First-principles data

Ge$_2$HfO$_6$Sn (space group I4mm), at p = 6 GPa by r²SCAN -> volume 12.9 Å³/atom
hexagonal GeO$_2$, under biaxial strain of -0.75% in the (11-20) plane by GGA-PBE -> energy relative to the unstrained cell 0.606 meV/atom, mean in-plane stress, positive in tension -0.649 GPa
Co$_2$PtRh (space group R-3m) by MACE-MPA-0 (machine-learned potential) -> elastic constant C44 99.91 GPa, Poisson's ratio (Hill average) 0.288, longitudinal speed of sound in a polycrystal 5.404 km/s, transverse speed of sound in a polycrystal 2.947 km/s, elastic Debye temperature 412.4 K
GeSb$_4$SnTe$_8$, two-dimensional crystal by GGA-PBE -> electron affinity 4.12 eV
beta-CK$_2$O$_3$, under uniaxial strain of +1.5% in the [010] direction by GGA-PBE (remark: doubtful) -> hole mass (harmonic mean over directions) 4.569 m_e
Al$_5$As$_2$GaN$_4$ (space group P31m) by SevenNet-0 (machine-learned potential) (remark: without LO-TO splitting) -> highest zone-center phonon 606 cm-1
As$_2$Ga$_2$P$_3$Sb$_3$ (space group R3m) by GGA-PBEsol -> density 4.661 g/cm³, mean distance to the nearest neighbour 2.491 Å, lattice constant a 3.862 Å, lattice constant c 61.84 Å, mean distance from the Sb site to its 4 nearest neighbours 2.816 Å
Ni (space group Fm-3m), -1% biaxial strain in the (111) plane by MEAM (force field) -> volume 10.8 Å³/atom [observed: unstrained Ni (Fm-3m): volume 10.94 Å³/atom (293 K, diffraction)]
CoAgNi (space group P3m1) by vdW-DF (remark: doubtful) -> magnetic moment 0.00 μB/atom
In$_2$Pt (space group Fm-3m) by GGA-PBEsol (remark: without LO-TO splitting) -> highest zone-center phonon 139 cm-1
ordered GaSe$_{0.75}$S$_{0.25}$ (space group P3m1) by SevenNet-l3i5+D3(BJ) (machine-learned potential) (remark: without LO-TO splitting) -> highest zone-center phonon 300 cm-1 [observed: GaSe0.75S0.25 (alloy, P-6m2): highest zone-centre phonon 324.9 cm⁻¹ (300 K, Raman scattering)]
AlCdInTe$_4$ (space group I-4) by SevenNet-l3i5 (machine-learned potential) -> volume 35.4 Å³/atom
Co$_3$Er$_4$Ga$_{16}$ (space group P4/mmm) by GGA-PBE -> formation energy -0.50 eV/atom
AlAs$_5$Ga$_5$P (space group P3m1), under uniaxial strain of +1.5% in the [1-100] direction by HSE06@PBE -> theoretical band gap 1.08 eV
NaNdS$_2$ (space group R-3m), under biaxial strain of +0.5% in the (0001) plane by GGA-PBE -> lowest optical phonon at the zone centre (negative if imaginary) 107.7 cm⁻¹
Pb$_2$Ru$_2$Th (space group I4/mmm) by GGA-PBEsol -> lowest optical phonon at the zone centre (negative if imaginary) -27.88 cm⁻¹
GeSSe, two-dimensional crystal, at the lattice parameters of HfSSe by r²SCAN (remark: doubtful) -> electron affinity 6.23 eV
Cr$_2$NaS$_4$ (space group P2/m) by HSE -> magnetic moment 0.74 μB/atom
GeO$_3$Si (space group Amm2) by GGA-PBEsol (remark: doubtful) -> hole mass (harmonic mean over directions) 0.811 m_e
CsCl-type RuZr by SCAN -> formation energy -0.82 eV/atom [observed: formation enthalpy -137 kJ/mol (calorimetry)]
Al$_2$LuO$_6$Sc (space group P-3m1) by GGA-PBE -> theoretical band gap 3.91 eV
CFeMn$_2$Sn (space group P4/mmm) by GGA-PBE -> formation energy -0.02 eV/atom
In2GaP2As (space group I-4m2) by GGA-PBE (remark: doubtful: it includes the strain energy of another functional's geometry) -> formation energy -0.27 eV/atom
Ba$_3$O$_9$SnTi$_2$ (space group Pmm2), uniaxial [010] strain of +4.5%, laterally clamped by rigid-ion Morse (force field) (remark: doubtful) -> energy relative to the unstrained cell 17.75 meV/atom, uniaxial stress, positive in tension 8.850 GPa